Calculated properties

eulytine (Bi4Si3O12) / MS-B86bl / calculated max. energy gap near EF 4.264 eV / calculated ε(lowest unoccupied) − ε(highest occupied) 4.264 eV [lab value: optical gap 4.35 eV (single crystal, transmission cut-off wavelength)]
beta-CoSO4, point defect P_O (3-fold site), 1 in 32 / PBE0 (remark: not the ground state) / calculated max. energy gap near EF 3.531 eV / calculated ε(lowest unoccupied) − ε(highest occupied) 3.531 eV / cell spin magnetic moment 21 μB / max. atomic spin moment ms 2.702 μB
tetragonal CdBa2Se2F2 [P-4m2], point defect Ba_i⁰, 28-atom cell / DD-r2SCANH (remark: doubtful) / calculated max. energy gap near EF 2.198 eV
LiScPb2O6 [R3], In substituting for Pb (site 1 of 2), 25% In / HSE06 (remark: doubtful: the cells may be in different spin or electronic states, so their differences needn't come from the stated change) / calculated max. energy gap near EF 1.335 eV / calculated ε(lowest unoccupied) − ε(highest occupied) 0.172 eV